Calculated properties

According to EAM (force field), the Ta-W-Mo compound TaW2Mo2 (I4/mmm, #139) has a single-crystal elastic constant C44 of 123.5 GPa, a VRH Poisson's ratio of 0.304, a polycrystalline longitudinal elastic wave velocity vl of 5.318 km/s, a S-wave velocity of the polycrystalline material of 2.822 km/s and a Debye temperature from elastic constants of 371.4 K.
According to AM05, the Ca-Ag-Al compound Ca3Ag2Al (P4/mmm, #123) has a heat of formation of -0.22 eV atom⁻¹.
At the vdW-DF-cx level, AsGeTe2Zr2 (P-4m2, #115) (remark: doubtful: it includes the strain energy of another functional's geometry) shows a heat of formation of -0.90 eV atom⁻¹.
At the HSE06 level, AsMoP (Cmc21, #36) (-1.5% equibiaxial strain in (001)) shows an electronic density of states near the Fermi level (within about 0.2 eV) of 0.101 states/eV per atom, an elastic strain energy of 8.268 meV atom⁻¹ and an average in-plane normal stress (+ tensile, − compressive) of -5.845 GPa.
At the r2SCAN+D3(BJ) level, sodium silver aluminum sulfide (NaAgAl2S4) (I-4, #82) shows a mean atomic volume of 21.5 Å^3/atom.
At the r2SCAN+D3(BJ) level, cadmium magnesium selenide (CdMg2Se3) (Immm, #71) shows a calculated band gap of 1.24 eV.
According to CAM-B3LYP, HSi (R-3m, #166) has a calculated band gap of 5.71 eV.
At the SCAN+rVV10 level, lanthanum aluminum oxide (LaAlO3) (Imma, #74) shows a mean atomic volume of 10.8 Å^3/atom. Experimentally, LaAlO3 (Pm-3m) has a volume of 11.11 Å³/atom (diffraction).
According to optB88-vdW, ZrTiV10 (C2/m) has an electronic density of states near the Fermi level (within about 0.4 eV) of 1.658 states/eV per atom.
At the HSE06 level, C3Si2V (P3m1, #156) shows a lowest optical-branch frequency at the BZ center (negative for an imaginary mode) of 124.5 1/cm.
At the PET-OMAD-S+D3(BJ) (machine-learned potential) level, normal spinel Mg2SnO4 (Fd-3m) shows an average lattice thermal conductivity at 300 K of 28.61 W m-1 K-1 and a κl,avg (300 K, no isotope scattering) of 30.10 W m-1 K-1.
According to r2SCAN, SrCaBiSbO6 (R3) has a D_calc of 6.377 g/cc, a ⟨dNN⟩ of 2.110 angstrom, an a-axis length of 5.942 angstrom, a c lattice constant of 14.16 angstrom, a mean interatomic distance between calcium and its 6 nearest neighbouring atoms of 2.439 angstrom and a mean interatomic distance between strontium and its 6 nearest neighbouring atoms of 2.656 angstrom.